Task: estimate the PET-OMat-S (machine-learned potential) result for CSi₉ in No. 44.
Answer: atomic volume 18.0 Å³/atom

Task: estimate the PET-MAD-S 1.6 (machine-learned potential) result for Zn₃MgO₄ in No. 38.
Answer: atomic volume 12.3 Å³/atom

Q: What does GFN1-xTB (tight binding) give for InN (biaxially strained by -0.75% in the (0001) plane)?
A: The atomic volume is 17.3 Å³/atom.
In the lab, unstrained InN (P63mc) shows a volume of 15.39 Å³/atom (diffraction).

Task: estimate the PBEsol+D3(BJ)-ATM result for In₂PN in No. 115.
Answer: atomic volume 19.6 Å³/atom